Computed values

KO [Cmce, orthorhombic], +1.5% uniaxial strain along [100] | HSE06 | unit-cell parameter a: 6.846 angstrom | unit-cell edge length b: 6.979 angstrom | cell length c: 6.472 angstrom | volumetric mass density: 2.367 g/cm3 | ⟨dNN⟩: 2.091 angstrom | shortest O nearest-neighbour distance: 1.493 angstrom; vs experimental value: KO (Cmce): a = 6.736, b = 7.001, c = 6.479 Å (diffraction, on the paper's own axes); unstrained KO (Cmce): density 2.4 g/cm³
InCu6Y6Ge2 [C2/m, monoclinic], at 5 GPa | r2SCAN | unit-cell parameter a: 8.109 angstrom | unit-cell edge length b: 13.21 angstrom | cell length c: 5.406 angstrom | volumetric mass density: 6.819 g/cm3 | ⟨dNN⟩: 2.645 angstrom | shortest Ge nearest-neighbour distance: 2.630 angstrom
Ni2MnMo [I4/mmm, tetragonal] | r2SCAN (remark: doubtful) | unit-cell parameter a: 3.618 angstrom | cell length c: 7.446 angstrom | volumetric mass density: 9.140 g/cm3 | ⟨dNN⟩: 2.559 angstrom
Sn2NiMgO6 [R3, rhombohedral], spins ferromagnetic | r2SCAN | unit-cell parameter a: 5.255 angstrom | cell length c: 14.03 angstrom | volumetric mass density: 6.180 g/cm3 | ⟨dNN⟩: 2.037 angstrom
AgBr3 [R-3m, rhombohedral] | r2SCAN | unit-cell parameter a: 4.233 angstrom | cell length c: 24.24 angstrom | volumetric mass density: 4.604 g/cm3 | ⟨dNN⟩: 2.641 angstrom
C2Br3N [P21/c], at 1.5 GPa | r2SCAN+D3(BJ) | unit-cell parameter a: 5.058 angstrom | unit-cell edge length b: 12.90 angstrom | cell length c: 8.433 angstrom | volumetric mass density: 3.352 g/cm3 | ⟨dNN⟩: 1.596 angstrom
Al8Pt2Rh3Ir3 [Fmm2, orthorhombic], Fmm2 order with 57% unlike pairs | r2SCAN | unit-cell parameter a: 6.475 angstrom | unit-cell edge length b: 8.203 angstrom | cell length c: 16.40 angstrom | volumetric mass density: 11.37 g/cm3 | ⟨dNN⟩: 2.590 angstrom
C10H12N2O8S2 [P-1] | HSE06+D3 | unit-cell parameter a: 6.716 angstrom | unit-cell edge length b: 7.093 angstrom | cell length c: 7.963 angstrom | volumetric mass density: 1.666 g/cm3 | ⟨dNN⟩: 1.179 angstrom
Mg2PbZn2Te5 [R3m] | r2SCAN | unit-cell parameter a: 4.468 angstrom | cell length c: 58.63 angstrom | volumetric mass density: 5.036 g/cm3 | ⟨dNN⟩: 2.756 angstrom
Pb2SbTaO6 [R-3, rhombohedral], at 6 GPa | r2SCAN | unit-cell parameter a: 5.964 angstrom | cell length c: 13.63 angstrom | volumetric mass density: 9.647 g/cm3 | ⟨dNN⟩: 2.118 angstrom | average of the 9 shortest interatomic distances from the Pb site: 2.763 angstrom
Sb2Ga2SSe5 [P-3m1, trigonal], -0.5% uniaxial strain along [11-20] | r2SCAN+D3(BJ) | unit-cell parameter a: 3.812 angstrom | cell length c: 18.85 angstrom | volumetric mass density: 5.690 g/cm3 | ⟨dNN⟩: 2.664 angstrom | shortest Sb nearest-neighbour distance: 2.738 angstrom | maximum first-shell bond length around antimony: 2.865 angstrom
Co10VTa5 [Immm, orthorhombic], +1.5% biaxial strain in the (001) plane | PBEsol | unit-cell parameter a: 6.828 angstrom | unit-cell edge length b: 7.802 angstrom | cell length c: 7.573 angstrom | volumetric mass density: 12.72 g/cm3 | ⟨dNN⟩: 2.468 angstrom | shortest V nearest-neighbour distance: 2.409 angstrom
NiCo3Zr4Si4 [I-42m, tetragonal] | PBEsol | unit-cell parameter a: 5.757 angstrom | cell length c: 11.51 angstrom | volumetric mass density: 6.205 g/cm3 | ⟨dNN⟩: 2.484 angstrom | shortest Co nearest-neighbour distance: 2.478 angstrom | maximum first-shell bond length around cobalt: 2.495 angstrom
Rh2MgCa2 [Immm, orthorhombic] | PBEsol | unit-cell parameter a: 4.204 angstrom | unit-cell edge length b: 5.760 angstrom | cell length c: 8.592 angstrom | volumetric mass density: 4.952 g/cm3 | ⟨dNN⟩: 2.771 angstrom
GeSb2Se2Te2 [R-3m], at 0.5 GPa | r2SCAN | unit-cell parameter a: 4.142 angstrom | cell length c: 37.59 angstrom | volumetric mass density: 6.505 g/cm3 | ⟨dNN⟩: 2.889 angstrom | shortest Se nearest-neighbour distance: 2.879 angstrom | maximum first-shell bond length around selenium: 3.167 angstrom
rhombohedral BaBiO3 [R-3], -3% uniaxial strain along [0001] | HSE06 | unit-cell parameter a: 6.226 angstrom | cell length c: 14.48 angstrom | volumetric mass density: 8.080 g/cm3 | ⟨dNN⟩: 2.246 angstrom | shortest Bi nearest-neighbour distance: 2.105 angstrom | maximum first-shell bond length around bismuth: 2.300 angstrom; vs experimental value: unstrained BaBiO3 (R-3): a = 6.179, c = 15.039 Å (diffraction); unstrained BaBiO3 (orthorhombic): density 7.88 g/cm³
SnGe4Se5 [C2/m], -0.5% uniaxial strain along [100] | r2SCAN | unit-cell parameter a: 13.32 angstrom | unit-cell edge length b: 4.034 angstrom | cell length c: 9.900 angstrom | volumetric mass density: 5.761 g/cm3 | ⟨dNN⟩: 2.762 angstrom | shortest Se nearest-neighbour distance: 2.712 angstrom
CdZnRu4Y6 [P4/mmm, tetragonal], -1.5% uniaxial strain along [001] | r2SCAN | unit-cell parameter a: 3.446 angstrom | cell length c: 42.54 angstrom | volumetric mass density: 7.332 g/cm3 | ⟨dNN⟩: 2.963 angstrom | shortest Ru nearest-neighbour distance: 2.901 angstrom | maximum first-shell bond length around ruthenium: 2.990 angstrom
TeSe2 [P2_1, monoclinic] | r2SCAN+D3(BJ) | unit-cell parameter a: 5.235 angstrom | unit-cell edge length b: 4.147 angstrom | cell length c: 8.820 angstrom | volumetric mass density: 5.071 g/cm3 | ⟨dNN⟩: 2.467 angstrom | interaxial angle β in the conventional cell: 102.4 degrees
MoZrSi [Pnma, orthorhombic], -1% biaxial strain in the (100) plane | r2SCAN | unit-cell parameter a: 7.045 angstrom | unit-cell edge length b: 3.490 angstrom | cell length c: 8.137 angstrom | volumetric mass density: 7.146 g/cm3 | ⟨dNN⟩: 2.588 angstrom | shortest Zr nearest-neighbour distance: 2.749 angstrom
In6N2P3Sb [Pm], +1% biaxial strain in the (010) plane | r2SCAN | unit-cell parameter a: 5.744 angstrom | unit-cell edge length b: 3.950 angstrom | cell length c: 12.38 angstrom | volumetric mass density: 5.509 g/cm3 | ⟨dNN⟩: 2.374 angstrom | shortest Sb nearest-neighbour distance: 2.766 angstrom
Ti4CN3 [Cmmm, orthorhombic] | r2SCAN | unit-cell parameter a: 6.028 angstrom | unit-cell edge length b: 8.531 angstrom | cell length c: 3.011 angstrom | volumetric mass density: 5.266 g/cm3 | ⟨dNN⟩: 2.121 angstrom
C4MnNS5 [C2/c, monoclinic], at 1 GPa | rVV10 | unit-cell parameter a: 12.50 angstrom | unit-cell edge length b: 6.883 angstrom | cell length c: 10.76 angstrom | volumetric mass density: 2.060 g/cm3 | ⟨dNN⟩: 1.565 angstrom | shortest Mn nearest-neighbour distance: 1.704 angstrom
CrMgSi4O10 [P4/ncc, tetragonal] | PBEsol | unit-cell parameter a: 7.224 angstrom | cell length c: 14.76 angstrom | volumetric mass density: 3.006 g/cm3 | ⟨dNN⟩: 1.671 angstrom